Computed values

Li2AsPS6 (Cm) by r²SCAN -> mean atomic volume 22 Å³/atom
Ga3AlN4 (P3m1, #156), biaxial ε_∥ = -0.5%, (0001) plane by GLLB-SC -> m_e* 0.24 m₀
SnGeO4, sheet, +1.6% uniaxial strain along a shortest lattice vector by rigid-ion Morse (force field) (remark: without LO-TO splitting) -> maximum zone-center phonon frequency (no LO-TO splitting) 788 cm^-1
niobium diselenide (P63/mmc, #194), pressure: 2 GPa by PBE+D3(BJ) -> density of states within about 0.2 eV of the Fermi energy 0.819 states/eV per atom, unscreened plasma energy averaged over polarisation directions 3.225 eV, free-carrier plasma energy in the ab plane 3.627 eV, c-axis Drude plasma frequency 2.211 eV, direction-averaged ρλ 14.78 10⁻¹⁶ Ω m², product of resistivity and electron mean free path in the ab plane 11.70 10⁻¹⁶ Ω m² [experiment: NbSe2 (P63/mmc): plasma energy 2.71 eV (in the basal plane, from the integrated optical conductivity, on a single crystal), plasma energy 1.21 eV (along c, from the integrated optical conductivity, on a single crystal); NbSe2 (P63/mmc) at ambient pressure: plasma energy 2.71 eV (in the basal plane, conductivity sum rule to 8)]
titanium monoselenide (Pm-3m, #221) by PW91 -> density of states within about 0.4 eV of the Fermi energy 0.658 states/eV per atom
tetragonal perovskite strontium zirconate, -1% [110] uniaxial strain by PBE -> computed minimum direct band gap 3.714 eV
Ag3Zn3Ge2 (Pmm2), +2.4% biaxial strain in the (001) plane by PET-OMAD-S (machine-learned potential) -> mean atomic volume 16 Å³/atom
NiZnSb (F-43m) by PET-MAD-S 1.6 (machine-learned potential) -> mean atomic volume 17 Å³/atom
Zn2SSe (P-4m2, #115) by PBEsol -> mean atomic volume 21 Å³/atom
Pt10PbSnSi2 (Pmmm, #47) by PBE -> density of states within about 0.4 eV of the Fermi energy 0.217 states/eV per atom
SbB5N6 (P3m1) by PBE (remark: doubtful) -> average nearest-neighbor distance at the 4-coordinate Sb site 2.194 angstrom
zinc germanium nitride (P3m1, #156), in the unit cell of ZnSiN2 by CHGNet 0.3.0 (machine-learned potential) -> elastic modulus C44 17.68 GPa, isotropic Poisson ratio (VRH) 0.442, polycrystalline longitudinal elastic wave velocity v_l 6.492 km/s, shear sound speed (polycrystalline) 2.101 km/s, θ_D from elastic constants 322.1 K
tetrataenite (NiFe), biaxial ε_∥ = +2%, (001) plane by PBEsol -> density of states within about 0.2 eV of the Fermi energy 0.653 states/eV per atom, average band velocity magnitude at E_F 4.330 10⁵ m/s, spin polarization around the Fermi energy -48.19 %, largest on-site spin moment 2.600 Bohr magnetons, mean in-plane stress (negative in compression) 5.674 GPa [experiment: unstrained Fe0.5Ni0.5 (alloy, Fm-3m): ordered moment 2.6 μB (for Fe, neutron diffraction and magnetometry)]
Ni2GeSi (Pmm2, #25), biaxial ε_∥ = -1%, (001) plane by PBEsol -> density of states within about 0.2 eV of the Fermi energy 0.308 states/eV per atom, average band velocity magnitude at E_F 5.959 10⁵ m/s, mean in-plane stress (negative in compression) -3.172 GPa
Y2ScNbO7 (Cm, #8), biaxial ε_∥ = -2.4%, (010) plane by PBE -> computed minimum direct band gap 4.221 eV
wurtzite beryllium selenide, biaxially strained by +3% in the (0001) plane, cell otherwise fixed by rVV10 -> computed band gap 3.3 eV [experiment: unstrained BeSe (adamantine, F-43m): band gap 4.3 eV (300 K)]
ZrAsBr, sheet by PBEsol (remark: doubtful) -> ionisation energy 6.1 eV
VSeTe, sheet by PBEsol (remark: doubtful: the gap is so narrow that the bands may be crossed or inverted) -> computed band gap 0.1 eV
W3MoSe4Te4 (Pm, #6), -2.4% [100] uniaxial strain by rev-vdW-DF2 -> mean atomic volume 23 Å³/atom
HfTi7N8 (P2/m, #10), biaxial ε_∥ = -1%, (100) plane by LDA -> computed band gap 0.0 eV
NiCu (P-6m2) by LDA -> average band velocity magnitude at E_F 3.217 10⁵ m/s, largest on-site spin moment 0.135 Bohr magnetons
Cs6OBr4 (R-3c), +0.8% biaxial strain in the (0001) plane by HSE06+D3(BJ) -> computed band gap 2.9 eV
Hf3B2 (P63/mmc, #194) by PBE -> crystal density 10.86 g cm⁻³, mean nearest-neighbor separation 2.335 angstrom, lattice parameter a 3.387 angstrom, lattice parameter c 17.15 angstrom, average nearest-neighbor distance at the 6-coordinate B site 2.373 angstrom
NiSbTe4 (P2/m), +0.8% uniaxial strain along [100] by PBE+D3(BJ) -> density of states within about 0.2 eV of the Fermi energy 0.596 states/eV per atom